Calculated properties

1. orthorhombic copper zinc silicon selenide (Cu2ZnSiSe4) in Pmn21, Cl atom occupying a Se lattice site (site 3 of 3), 1 of 16 replaced: PBEsol+D3(BJ) theoretical largest energy gap near the Fermi level 0.447 eV, theoretical ε(lowest unoccupied) − ε(highest occupied) 0.000 eV; vs expt.: undoped Cu2ZnSiSe4 (wurtz-stannite, Pmn21): band gap 2.2 eV (indirect, E parallel to c, extrapolated to 0 K)
2. orthorhombic germanium difluoride (GeF2) in P212121: DSH theoretical largest energy gap near the Fermi level 6.663 eV, theoretical ε(lowest unoccupied) − ε(highest occupied) 6.663 eV
3. trigonal Ba5Nb4O15 in P-3m1, Co atom occupying a Nb lattice site (3-fold site), 1 of 4 replaced: EV93 (remark: doubtful) theoretical largest energy gap near the Fermi level 0.929 eV; vs expt.: undoped Ba5Nb4O15 (layered perovskite, P-3m1): band gap 3.85 eV
4. tetragonal AgZn2InTe4 in I-42m, Cd atom occupying an In lattice site, 1 of 4 replaced: HSE06 (remark: doubtful: the moment doesn't fit the electron count, so bands are partly filled on this k-mesh) theoretical largest energy gap near the Fermi level 1.322 eV, theoretical ε(lowest unoccupied) − ε(highest occupied) 0.000 eV, net spin magnetic moment per cell 0.502 Bohr magnetons, largest local magnetic moment (spin contribution) 0.061 Bohr magnetons
5. rhombohedral Cd5Zn2Te7 in R3m, neutral vacant Cd site (site 1 of 5), supercell of 42 atoms: HSE06 theoretical largest energy gap near the Fermi level 1.138 eV, theoretical ε(lowest unoccupied) − ε(highest occupied) 0.000 eV
6. monoclinic Li2TaO3 in C2/m, neutral vacant Li site (site 3 of 3), supercell of 36 atoms: HSE06 theoretical largest energy gap near the Fermi level 2.857 eV, theoretical ε(lowest unoccupied) − ε(highest occupied) 0.175 eV, net spin magnetic moment per cell 1 Bohr magnetons, largest local magnetic moment (spin contribution) 0.178 Bohr magnetons
7. baddeleyite-type TiO2 in P21/c, Fe substituting for Ti, 1 in 16: r2SCAN theoretical largest energy gap near the Fermi level 1.005 eV, theoretical ε(lowest unoccupied) − ε(highest occupied) 1.005 eV; vs expt.: undoped TiO2 (phase not stated): band gap 3.1 eV (approximate)
8. triclinic bismuth tantalate (BiTaO4) in P-1, Na atom occupying a Ta lattice site (site 1 of 2), 1 of 4 replaced: PBEsol (remark: doubtful) theoretical largest energy gap near the Fermi level 1.507 eV; vs expt.: undoped BiTaO4 (P-1): band gap 3.06 eV (powder, UV-vis diffuse reflectance)
9. Mg2C in Fm-3m: HISS theoretical largest energy gap near the Fermi level 1.756 eV, theoretical ε(lowest unoccupied) − ε(highest occupied) 1.756 eV
10. AuCoS2 in P63/mmc: DD-RSH-CAM theoretical largest energy gap near the Fermi level 1.710 eV, theoretical ε(lowest unoccupied) − ε(highest occupied) 1.710 eV
11. trigonal RaFeTeO6 in P312: PBEsol (remark: doubtful) theoretical largest energy gap near the Fermi level 0.276 eV
12. orthorhombic GaAl3P3As in Amm2, neutral antisite As on the Al sublattice (next to 4 P), supercell of 32 atoms: LDA theoretical largest energy gap near the Fermi level 0.234 eV, theoretical ε(lowest unoccupied) − ε(highest occupied) 0.234 eV
13. trigonal NbVI6 in P-31m, neutral vanadium interstitial, supercell of 24 atoms: HSE06+D3(BJ) (remark: doubtful) theoretical largest energy gap near the Fermi level 0.691 eV
14. triclinic HgZn5S4Se2 in P1: PBEsol theoretical largest energy gap near the Fermi level 0.857 eV, theoretical ε(lowest unoccupied) − ε(highest occupied) 0.857 eV
15. orthorhombic MoIn2SbO8 in Cmmm, neutral vacant O site (next to 1 In, 1 Mo and 1 Sb), supercell of 24 atoms: r2SCAN+D3(BJ) (remark: not the ground state) theoretical largest energy gap near the Fermi level 0.841 eV, theoretical ε(lowest unoccupied) − ε(highest occupied) 0.841 eV
16. tetragonal lithium hexafluoroplatinate(IV) (Li2PtF6) in P42/mnm, neutral H interstitial, supercell of 36 atoms: HSE06 theoretical largest energy gap near the Fermi level 2.510 eV, theoretical ε(lowest unoccupied) − ε(highest occupied) 0.000 eV, net spin magnetic moment per cell 1 Bohr magnetons, largest local magnetic moment (spin contribution) 0.361 Bohr magnetons